First-principles data

DFT (r2SCAN) run on Cu2 Pb1 S4 Si1 (I4̄2m, #121) finished: theoretical band gap = 1.06 eV; vs measured: Cu2 Pb1 S4 Si1 (α, trigonal): band gap = 1.69 eV
hybrid DFT (HSE06) run on RbAuBr4 (C2/c) finished: theoretical band gap = 2.43 eV
hybrid DFT (HSE06) run on Na2 Se2 (P6₃/mmc, #194) finished: theoretical band gap = 1.41 eV
r2SCAN+U run on K1 Ni1 O8 Pt3 (R3̄m, #166) finished: theoretical band gap = 0.00 eV
DFT (r2SCAN) run on H2 Mg1 Na1 (P4/mmm, #123) finished: theoretical band gap = 0.38 eV
an optimally tuned hybrid run on B3 Ca2 Cl1 H12 (C222₁, #20) finished: theoretical band gap = 8.75 eV
hybrid DFT (HSE06) run on F6 Sc1 Tl3 (C2/c, #15) finished: theoretical band gap = 4.81 eV
r2SCAN+rVV10 run on CoAlO2(OH)2 (Pmc21) finished: theoretical band gap = 1.33 eV
hybrid DFT (HSE06) run on P2 Pd1 (Pnma, #62) finished: theoretical band gap = 0.00 eV; vs measured: P2 Pd1 (C2/c): band gap = 0.65 eV
HSEsol run on Cl2 Cs1 Cu2 I1 (P2₁/m, #11) finished: theoretical band gap = 3.50 eV
DFT (r2SCAN) run on O4 Pb1 S1 (I4₁/amd, #141) finished: theoretical band gap = 5.13 eV
DFT (r2SCAN) run on C9 Lu5 Mn6 (I4̄3m, #217) finished: theoretical band gap = 0.00 eV
hybrid DFT (HSE06) run on S2 Se2 Sn1 Tl4 (P1̄, #2) finished: theoretical band gap = 1.78 eV
DFT (r2SCAN) run on Gd1 Ir4 Ni1 (P6₃/mmc, #194) finished: theoretical band gap = 0.00 eV
hybrid DFT (HSE06) run on Bi1 Cd1 I1 O2 (P4mm, #99) finished: theoretical band gap = 2.59 eV; vs measured: Bi1 Cd1 I1 O2 (alloy, I4/mmm): band gap = 2.52 eV (nanostructure, optical absorption edge)
r2SCAN+U+rVV10 run on Br6 Cr1 Ru1 (P2/m, #10) finished: theoretical band gap = 0.54 eV
hybrid DFT (HSE06) run on Tc2 Te1 Zr1 (Fm3̄m, #225) finished: theoretical band gap = 0.00 eV
hybrid DFT (HSE06) run on Ag1 I2 Na1 (I4̄2d, #122) finished: theoretical band gap = 3.50 eV
DFT (r2SCAN) run on SmMgSn (P4/nmm) (remark: 4f levels left out) finished: theoretical band gap = 0.00 eV
GW (G0W0@r2SCAN) run on Li5TcO6 (C2/m) finished: theoretical band gap = 2.94 eV
DFT (r2SCAN) run on Co1 Fe3 Mn2 O8 (P1̄, #2) finished: theoretical band gap = 0.00 eV
hybrid DFT (HSE06) run on Fe2SeS3 (Pmn21) finished: theoretical band gap = 2.00 eV
r2SCAN+D4 run on C2H5SCl (P21) finished: theoretical band gap = 2.52 eV
DFT (r2SCAN) run on As1 Ir1 Te1 (Pca2₁, #29) finished: theoretical band gap = 0.95 eV